First-principles data

When tetragonal CdBe3Te4 (I-42m) (carriers: holes) is calculated with PBEsol, with HSE06's band energies, the mobility of holes along the most favourable axis, computed using full matrix elements is 420 cm² V⁻¹ s⁻¹, the basal-plane hole mobility (tetragonal, trigonal or hexagonal crystal) is 420 cm² V⁻¹ s⁻¹, the μ_p ∥ c (uniaxial crystal) is 310 cm² V⁻¹ s⁻¹, the product of the hole mobility and the 3/2 power of the relative DOS effective mass is 72 cm² V⁻¹ s⁻¹, the hole momentum relaxation time is 87 fs and the abs(S) at n_h = 10¹⁸ cm⁻³ (same model) is 320 uV/K.
When BiIrTe (P213) is calculated with r2SCAN+rVV10, the bulk modulus B is 126 GPa.
We ran rev-vdW-DF2 on orthorhombic YAlC (Cmcm) and found that its mass per unit volume is 4.37 g/cc, its decomposition energy (negative if stable) is -14 meV per atom and its electronic DOS g(E_F) is 0.13 per eV per atom.
We ran r2SCAN+rVV10 on monoclinic KTlIn2TeSe3 (C2/c) and found that its total magnetic moment per atom is 0.0 μB/atom.
When cubic Co17Al15 (Fm-3m) is calculated with r2SCAN, the rigidity modulus is 127 GPa and the Young's modulus of elasticity is 310 GPa.
We ran r2SCAN on the (10-10) surface of Ra2SiO4 (P-3m1) (remark: perhaps lowered by a distortion) and found that its surface formation energy is 0.7 J/m2.
When monoclinic AgScV2Te4 (P21/m) is calculated with r2SCAN, the maximum local moment m_max is 2.56 Bohr magnetons, the magnetic polarization J is 0.00 T and the lowest energy among non-FM spin configurations, referenced to FM is -83 meV per magnetic atom.
When trigonal Li6Zn2In4Ga8Se12S5 (P-3m1) is calculated with r2SCAN with independent particles and HSE06's gap, the polarization anisotropy of the absorption onset is 1.30 eV, the ε_∞ (IPA) is 6.60, the maximum theoretical power conversion efficiency (PCE) of a solar absorber layer 500 nm thick is 23.4 % and the α(589 nm) is 1.54 per μm.
We ran r2SCAN on RuC (F-43m) and found that its mass per unit volume is 8.07 g/cc, its decomposition energy (negative if stable) is 367 meV per atom and its cohesive energy E_c is 6.59 eV per atom.
We ran Boltzmann equation in r2SCAN+rVV10 on monoclinic Tl2In10Sn3Te19 (C2) and found that its off-diagonal share of the phonon thermal conductivity at 300 K (r2SCAN including dispersion interactions) is 44 %, its lattice thermal conductivity anisotropy ratio κ_max/κ_min at 300 K (BTE, r2SCAN) is 1.60, its lattice thermal conductivity along the least conductive direction at 300 K (BTE, r2SCAN) is 0.20 W/m·K, its r2SCAN+vdW average phonon linewidth-to-frequency ratio at 300 K is 4.6 % and its BTE-calculated mean phonon thermal conductivity κ_ph at 300 K using the r²SCAN functional is 0.25 W/m·K.
When cubic ScZr6N8 (Fm-3m) is calculated with r2SCAN, the enthalpy of formation is -1.9 eV per atom.
We ran r2SCAN on trigonal AgAsTeO6 (P-31c) and found that its bulk modulus B is 92 GPa.
We ran r2SCAN+U on tetragonal MnRhO4 (P-421m) and found that its maximum local moment m_max is 2.54 Bohr magnetons, its magnetic polarization J is 0.00 T, its abs(P(E_F)) is 0.00 % and its lowest energy among non-FM spin configurations, referenced to FM is -5.5 meV per magnetic atom.
We ran r2SCAN+rVV10 on monoclinic CsSbAs (C2/m) (temperature: 300) and found that its lattice thermal conductivity κ_L in the c direction at 300 K from the phonon BTE with the r2SCAN functional is 0.70 W/m·K.
We ran r2SCAN on Lu3O4Br (Cmcm) and found that its rigidity modulus is 43 GPa and its Young's modulus of elasticity is 116 GPa.
When monoclinic Pt2GaSbS2 (P21) is calculated with HSE06, the theoretical minimum direct band gap is 0.98 eV, the mass per unit volume is 9.86 g/cc and the decomposition energy (negative if stable) is 36 meV per atom.
When the (11-23) surface of rhombohedral Ti2W3Re2Os (R-3m) is calculated with r2SCAN, the surface formation energy is 3.6 J/m2.
We ran Boltzmann equation in the hybrid HSE06 on hexagonal barium nickelate (BaNiO3) (P63cm) (temperature: 300) and found that its average frequency-normalised phonon broadening at 300 K at the HSE06 level is 1.4 % and its off-diagonal share of the lattice thermal conductivity at 300 K in an HSE06 BTE calculation is 6.45 %.
We ran HSE06 on tetragonal Cu3Be2B3S8 (P-4) and found that its theoretical minimum direct band gap is 2.89 eV, its mass per unit volume is 3.63 g/cc and its decomposition energy (negative if stable) is 22 meV per atom.
We ran r2SCAN+U on rhombohedral CuBe4CoO6 (R-3m) and found that its rigidity modulus is 119 GPa and its Young's modulus of elasticity is 302 GPa.
When cubic Na3BiSe3 (P213) is calculated with r2SCAN+rVV10, the atomic volume is 25 A^3/atom.
When CsCu3O2 (P-3m1) is calculated with r2SCAN, the atomic volume is 21 A^3/atom. In the lab, CsCu3O2 (P-3m1) shows a volume of 21.65 Å³/atom (diffraction).
When cubic Rb4Au3Br (Im-3m) is calculated with r2SCAN, the theoretical energy gap is 1.7 eV.
We ran r2SCAN with the coupling to phonons on rhombohedral InMo2Se4 (R-3m) (spin-orbit: if heavy) and found that its Sommerfeld constant from r2SCAN with any spin-orbit coupling correction included is 13.62 mJ/(mol K²).